Computed values

At the PBE level, SrRuO3 [#63] shows an electronic DOS in a window of about ±0.4 eV centered on the Fermi energy of 0.690 states/eV per atom.
At the PBE level, an YScInN3(110) slab [#107] (4.7 Å thick layer) (remark: doubtful: it includes the strain energy of another functional's geometry) shows a surface formation energy of 0.8 J m⁻².
At the PET-OMat-S (machine-learned potential) level, a Co3NiSi2(010) slab [#11] (5.5 Å thick layer) shows a surface formation energy of 2.3 J m⁻².
At the PBE+D3(BJ) level, a sheet of InGaSe2 [#6] (thickness 1 layer) shows a VBM depth below vacuum of 5.9 eV.
Experiment gives In0.5Al0.5P (zincblende random alloy, F-43m) a smallest direct gap of 2.6 eV (film, low-temperature optical absorption). At the PBE+D3(BJ) level, InAlP2 [#156] shows a calculated largest spacing between adjacent energy levels near the Fermi level of 1.486 eV and a calculated highest occupied to lowest unoccupied eigenvalue gap of 1.486 eV.
According to r2SCAN+D3(BJ), a sheet of orthorhombic SiP2 [#55] (thickness 1 layer) has an electron effective mass m* of 0.26 m₀.
At the WC level, a LiSc(110) slab [#123] (12.5 Å thick layer) shows a work function of 3.2 eV.
According to AM05, VW2Si3Ge3 [#8] has a calculated band gap Eg of 0.0 eV.